{"compound": "FeNiBi2", "space_group": "Cmmm, No. 65", "method": "LDA", "remark": "doubtful: it includes the strain energy of another functional's geometry", "formation energy [eV atom⁻¹]": 0.37}
{"compound": "ordered Sn0.5Ge0.5Se", "system": "2D sheet, +1.5% in-plane biaxial strain", "method": "r²SCAN+rVV10", "ionization potential [eV]": 5.14}
{"compound": "4H diamond (C)", "space_group": "P63/mmc", "method": "r2SCAN", "softest optical mode frequency at q = 0 (negative if unstable) [cm-1]": 399.6}
{"compound": "t-zirconium oxide", "system": "biaxially strained by -2.4% in the (001) plane", "method": "rigid-ion Morse (force field)", "remark": "doubtful", "strain-induced change in total energy [meV per atom]": 31.34, "⟨σ∥⟩ (tension positive) [GPa]": -19.78}
{"compound": "AgSbOTe", "space_group": "P3m1, No. 156", "method": "PBE", "remark": "doubtful: it includes the strain energy of another functional's geometry", "formation energy [eV atom⁻¹]": -0.09}
{"compound": "TiCo2Hg", "space_group": "Fm-3m, No. 225", "method": "r2SCAN", "Poisson's ratio (Voigt–Reuss–Hill average)": 0.356, "longitudinal sound velocity vl (polycrystalline) [km/s]": 4.913, "vt (polycrystal) [km/s]": 2.323, "Debye temperature from elastic wave velocities [K]": 326.8}
{"compound": "LiNbO3 (LN)", "space_group": "R3m, No. 160", "method": "AM05", "volume per atom [Å3/atom]": 12.4, "experiment": "LiNbO3 (R3c): volume 10.63 Å³/atom (293 K, diffraction)"}
{"compound": "MnI2 (manganese diiodide)", "system": "2D sheet, +1% uniaxial strain along the shortest lattice vector", "method": "PBE", "CBM depth below vacuum [eV]": 4.06}
{"compound": "NaBiSe2", "space_group": "R3m, No. 160", "method": "PBEsol", "hole effective mass (harmonic mean over directions) [m_e]": 0.358}
{"compound": "CuSnO2", "space_group": "P4/nmm, No. 129", "system": "same cell size and shape as CdSnO2", "method": "SCAN", "electronic density of states near the Fermi level (within about 0.2 eV) [states/eV per atom]": 0.500}
{"compound": "In7PAs6", "space_group": "R3", "system": "+1.5% biaxial strain in the (11-20) plane", "method": "HSE06", "calculated minimum vertical band gap [eV]": 0.379}
{"compound": "Pb2HfSnO6", "space_group": "P4/mmm, No. 123", "method": "MACE-MPA-0 (machine-learned potential)", "remark": "without LO-TO splitting", "ω_max(Γ) [cm-1]": 716}
{"compound": "In4Ga3As3Sb4", "space_group": "Cm", "method": "r2SCAN", "formation energy [eV atom⁻¹]": -0.29}
{"compound": "CaCdPb", "space_group": "P-62m, No. 189", "method": "PBE+D3(BJ)", "formation energy [eV atom⁻¹]": -0.41}
{"compound": "Ge2As2Te5", "space_group": "P-3m1, No. 164", "system": "biaxially strained by -1.2% in the (0001) plane", "method": "HSEsol", "calculated minimum vertical band gap [eV]": 0.654}
{"compound": "SbNbH8", "space_group": "C2/m", "method": "r2SCAN", "electronic density of states near the Fermi level (within about 0.2 eV) [states/eV per atom]": 0.192}
{"compound": "pyrite-type magnesium ditelluride", "method": "LDA", "remark": "doubtful", "hole effective mass (harmonic mean over directions) [m_e]": 0.429}
{"compound": "O3-sodium cobalt oxide", "system": "+3% strain along [1-100], no Poisson relaxation", "method": "PBEsol", "average electron effective mass [m_e]": 1.10}
{"compound": "CoNiSi4", "space_group": "C2/m", "system": "+3% uniaxial strain along [001]", "method": "revPBE", "electronic density of states near the Fermi level (within about 0.4 eV) [states/eV per atom]": 0.202}
{"compound": "Na4LiBr5", "space_group": "I4/mmm", "method": "PBE", "average electron effective mass [m_e]": 0.33}
{"compound": "LaYB6C6", "space_group": "R3m, No. 160", "method": "PBEsol", "formation energy [eV atom⁻¹]": -0.08}
{"compound": "LaAgTi2O6", "space_group": "P4/mmm, No. 123", "method": "PBEsol", "calculated energy band gap [eV]": 1.83}
{"compound": "WHfSe4", "system": "sheet", "method": "PBE", "electronic density of states near the Fermi level (within about 0.2 eV) [states/eV per atom]": 0.525}
{"compound": "Ru3IrO8", "space_group": "Cmmm, No. 65", "method": "GFN1-xTB (tight binding)", "volume per atom [Å3/atom]": 10.8}